Simulation summary

Formula  Symmetry  System  Theory  Result  experiment
CaPb2Br6  -  neutral Br vacancy (next to 1 Ca and 2 Pb) in a sheet, 27-atom cell  HISS  theoretical largest energy gap near the Fermi level 2.381 eV; theoretical HOMO-LUMO gap 1.142 eV; total magnetic moment per cell 1 Bohr magnetons; largest local spin magnetic moment μ_spin 0.182 Bohr magnetons  -
Sr2Zn2As3  C2/m  Ga substituting for Zn (site 1 of 2), 1 in 12  DFT-r2SCAN  theoretical largest energy gap near the Fermi level 0.230 eV; theoretical HOMO-LUMO gap 0.000 eV  -
Ra2MgSb2 (radium magnesium antimonide)  No. 72  Cs(Ra) defect, substituted fraction x = 1/12  DFT-HSE06  theoretical largest energy gap near the Fermi level 1.349 eV; theoretical HOMO-LUMO gap 0.000 eV  -
BiS2  C2/m  -  GW (G₀W₀@PBEsol)  theoretical largest energy gap near the Fermi level 1.402 eV; theoretical HOMO-LUMO gap 1.402 eV  band gap = 1.1 eV (monoclinic high-pressure phase, powder, UV-Vis-NIR spectroscopy)
Mg2Ni3O8 (magnesium nickel oxide)  No. 12  -  DFT-HSE06  theoretical largest energy gap near the Fermi level 2.507 eV; theoretical HOMO-LUMO gap 2.507 eV  -
Na2TlAs (sodium thallium arsenide)  No. 11  Li(Na) defect (next to 4 As, 5 Na and 3 Tl), substituted fraction x = 1/24  DFT-HSE06  theoretical largest energy gap near the Fermi level 0.667 eV; theoretical HOMO-LUMO gap 0.667 eV  -
MgCd2Hg2Te5 (magnesium cadmium mercury telluride)  No. 8  In(Cd) defect (site 2 of 2), substituted fraction x = 1/6  DFT-HSE06  theoretical largest energy gap near the Fermi level 0.573 eV; theoretical HOMO-LUMO gap 0.000 eV  -
NbBr2I2  No. 71  Te(I) defect (site 1 of 2), substituted fraction x = 1/16  HLE17  theoretical largest energy gap near the Fermi level 0.861 eV; theoretical HOMO-LUMO gap 0.861 eV  -